First-principles data

Q: What does PET-OMat-S (machine-learned potential) give for Y3PtZn3Si2 in P-62m, no. 189?
A: The V/N is 19.4 Å³/atom.

Q: What does DFT-HSE06 give for Ta5Mo in C2/m, no. 12?
A: The V/N is 17.6 Å³/atom.

Q: What does DFT-PBEsol give for TiSi2C3 in P3m1, no. 156?
A: The V/N is 11.2 Å³/atom.

Task: estimate the DFT (LDA) result for SiC in P-6m2 (-2% uniaxial strain along [0001]).
Answer: V/N 12.8 Å³/atom
When unstrained SiC (24-layer polytype, R3m) is measured, the volume is 10.37 Å³/atom (diffraction).

Task: estimate the DFT-HSE06 result for L12 TiPd3 (+1.5% uniaxial strain along [111]).
Answer: V/N 14.8 Å³/atom
When unstrained TiPd3 (Pm-3m) is measured, the volume is 13.94 Å³/atom (diffraction).

Q: What does DFT-r2SCAN give for alpha-AgGaO2 in R-3m (-1% uniaxial strain along [11-20])?
A: The V/N is 11.9 Å³/atom.
Measurements on unstrained AgGaO2 (Pna21) find a volume of 13.59 Å³/atom (293 K, diffraction).

Q: What does DFT-PBEsol give for MoGe in P4/nmm?
A: The V/N is 14.9 Å³/atom.

Q: What does AM05 give for NbNi2Al in P4/mmm, no. 123?
A: The V/N is 12.7 Å³/atom.

Q: What does TM give for Zr4CO3 in Pm-3m, no. 221?
A: The V/N is 12.2 Å³/atom.

Task: estimate the DFT-r2SCAN result for ordered Ta0.5Nb1.5Mn in Fmm2, no. 42.
Answer: V/N 16.3 Å³/atom

Task: estimate the DFT-PBEsol result for Sc2PSe in P4/mmm, no. 123.
Answer: V/N 18.8 Å³/atom

Task: estimate the EAM (force field) result for Pd5PtCu2 in I4/mmm, no. 139.
Answer: V/N 14.1 Å³/atom

Task: estimate the rev-vdW-DF2 result for KIrSe2 in R3m.
Answer: V/N 23.3 Å³/atom

Task: estimate the DFT (LDA) result for ZrIr2Zn in P4/mmm, no. 123.
Answer: V/N 14.9 Å³/atom

Task: estimate the DFT (LDA) result for CuAu-type CuInS2.
Answer: V/N 20.1 Å³/atom
As measured, CuInS2 (I-42d) has a volume of 21.22 Å³/atom (diffraction).

Task: estimate the DFT-r2SCAN result for BaBi2O6 in P-31m, no. 162.
Answer: V/N 17.5 Å³/atom